crystal & symmetry & case & expt. & theory & remark & result \\
\hline
LiCuFeF$_4$ & P4$_1$22, no. 91 & - & - & PBE+U & - & highest spin moment of any atom 3.780 Bohr magnetons \\
CsVBr$_3$ & P6$_3$/mmc, no. 194 & - & ordered moment = 1.87 μB (for V, at a low temperature, by neutron scattering) & PBE & not the ground state & highest spin moment of any atom 3.158 Bohr magnetons \\
ordered EuS$_{0.5}$Te$_{0.5}$ & P4/mmm, no. 123 & uniaxial strain ∥ [001]: +2% & - & HSE06 & - & highest spin moment of any atom 6.723 Bohr magnetons \\
K$_2$MnHgF$_6$ & I4/mmm, no. 139 & - & - & PBE+U & - & highest spin moment of any atom 4.620 Bohr magnetons \\
VAl$_3$O$_6$ & R3, no. 146 & -1% (0001) biaxial strain & - & PBE & - & highest spin moment of any atom 1.820 Bohr magnetons; strain energy 3.042 meV/atom; average in-plane stress (tensile positive) -5.005 GPa \\
Sr$_5$Cr$_3$O$_{10}$ & I4/mmm, no. 139 & - & - & r2SCAN & - & highest spin moment of any atom 3.420 Bohr magnetons \\
CoO & I$\bar{4}$m2, no. 119 & - & CoO (NaCl type, Fm-3m): ordered moment = 3.8 μB (for Co, extrapolated to 0 K) & PBEsol & - & highest spin moment of any atom 1.941 Bohr magnetons \\
CsNiP3O9 & P-6c2 & - & - & r2SCAN & - & highest spin moment of any atom 1.770 Bohr magnetons \\